MnMg2Cl6, neutral Mn-on-Mg antisite (Mn_Mg) in a sheet, 27-atom cell; vdW-DF; E_vac − E_VBM 6.5 eV
monoclinic GaAlCa2As2O2 in No. 8; PBEsol; directionally averaged hole effective mass (harmonic mean) 0.263 mₑ; formation energy referenced to the P63mc phases of CaAlAsO and CaGaAsO 1.216 meV atom⁻¹
monoclinic Cu3CaSi2Ge2O12 in No. 12; r2SCAN+rVV10; mean atomic volume 9 A^3/atom
monoclinic Zr6CN5 in No. 12, N-site As (As_N) (site 2 of 3), 6.67% As; LDA; electronic DOS in a window of about ±0.4 eV centered on the Fermi energy 0.306 states/eV per atom
chalcopyrite cadmium germanium phosphide, Ge-site Pb (Pb_Ge), 1 in 8; MACE-MPA-0+D3(BJ) (machine-learned potential); substitutional energy 1.3 eV
orthorhombic NiTaSi in No. 62; HISS; electronic DOS in a window of about ±0.4 eV centered on the Fermi energy 0.363 states/eV per atom
monoclinic Cr5S8 in No. 12, neutral Cr vacancy (V_Cr) (site 3 of 3), 26-atom cell; r2SCAN (remark: not the ground state; doubtful: the result may owe much to the strain of another method's geometry); net spin magnetization integrated over the cell 22.02 μ_B
orthorhombic In4PdIrBa2 in No. 38; r2SCAN+D3(BJ)-ATM (remark: doubtful: it includes the strain energy of another functional's geometry); formation energy -0.6 eV/atom
orthorhombic TlAuSb in No. 33, neutral Au vacancy (V_Au) (site 2 of 2), 24-atom cell; r2SCAN; electronic DOS in a window of about ±0.4 eV centered on the Fermi energy 0.328 states/eV per atom
monoclinic NiMnPd6S8 in No. 10; HSE06; largest on-site spin moment 4.326 μ_B
orthorhombic CuSiO3 (copper metasilicate) in No. 51, Cu-site Au (Au_Cu), 1 in 6; HSE06 (remark: not the ground state); calculated energy gap between occupied and unoccupied states 2.392 eV; net spin magnetization integrated over the cell 4 μ_B; largest on-site spin moment 0.784 μ_B
orthorhombic U2KSe6 in No. 71, U-site Ta (Ta_U), 25% Ta; BEEF-vdW; electronic DOS in a window of about ±0.4 eV centered on the Fermi energy 0.802 states/eV per atom; spin polarization near EF 81.67 %; net spin magnetization integrated over the cell 6.598 μ_B; largest on-site spin moment 2.127 μ_B
Au4Ag2Cd3 in C2/m; BEEF-vdW; electronic DOS in a window of about ±0.4 eV centered on the Fermi energy 0.323 states/eV per atom
trigonal K2CsAt3 in No. 164; r2SCAN+rVV10; mean atomic volume 51 A^3/atom
trigonal Al2Ta3Zr3C4 in No. 156; r2SCAN+SOC; electronic DOS in a window of about ±0.4 eV centered on the Fermi energy 0.301 states/eV per atom
tetragonal cesium strontium chloride, (100) slab, 7.8 Å film; HSE12s; calculated direct band gap 6.243 eV
orthorhombic ZnCd4STe4 in No. 44, (100) slab, 4.4 Å film; HSE06; calculated direct band gap 2.425 eV
tetragonal HfGeO4 (hafnium germanate) in No. 125; HSE06; mean atomic volume 10 A^3/atom; vs experimental value: HfGeO4 (I41/a): volume = 10.34 Å³/atom (diffraction)
triclinic Mo2TlO2Cl7 in No. 2; PBEsol (remark: doubtful: the result may have an error that comes from the set-up or the analysis); largest on-site spin moment 0.425 μ_B
orthorhombic Zn4Ni11CoC2 in No. 69; SevenNet-0 (machine-learned potential); formation energy -0.1 eV/atom
rhombohedral YbCsCl3 in No. 166, Cs-site Ba (Ba_Cs), 1 in 7; PBEsol; substitutional energy 1.7 eV
rhombohedral Bi2Sn2Ca in No. 166, (0001) slab, 8.9 Å film; HSE06; calculated direct band gap 0.491 eV
orthorhombic Hg3SnSe4 in No. 31, (010) slab, 15.0 Å film; PBEsol; E_vac − E_VBM 4.6 eV
monoclinic TiZr3Cd8O16 in No. 3; PBEsol; mean atomic volume 14 A^3/atom